DFT results

* Al2NiSr (#63): r²SCAN cell volume per atom 20.9 Å³ per atom
* Cd2Br3F (#12): r2SCAN+rVV10 cell volume per atom 28.0 Å³ per atom
* Zn2Cd2KAs2P (#166): r²SCAN cell volume per atom 23.8 Å³ per atom
* C18H10Cl2N2O4 (P21/c): r2SCAN+rVV10 cell volume per atom 10.1 Å³ per atom [lab value: volume = 10.73 Å³/atom (300 K, diffraction)]
* SiAs2 (#62): r2SCAN+rVV10 cell volume per atom 23.4 Å³ per atom [lab value: SiAs2 (Pa-3): volume = 18.21 Å³/atom (diffraction)]
* C4H12Cl4FeN (#28): r2SCAN+rVV10 cell volume per atom 12.4 Å³ per atom [lab value: volume = 13.50 Å³/atom (295 K, diffraction)]
* Rh3PbO6 (#65): r²SCAN cell volume per atom 11.7 Å³ per atom
* Cd3HgAs2Br2 (#51): r2SCAN+rVV10 cell volume per atom 29.7 Å³ per atom
* Au4LaCa3 (#229): r²SCAN cell volume per atom 24.3 Å³ per atom
* SrCs2P4O12 (#82): r²SCAN cell volume per atom 17.0 Å³ per atom
* Pd12CoMn3 (#123): r²SCAN cell volume per atom 14.7 Å³ per atom
* YPuS3 (Pnma): r²SCAN cell volume per atom 22.2 Å³ per atom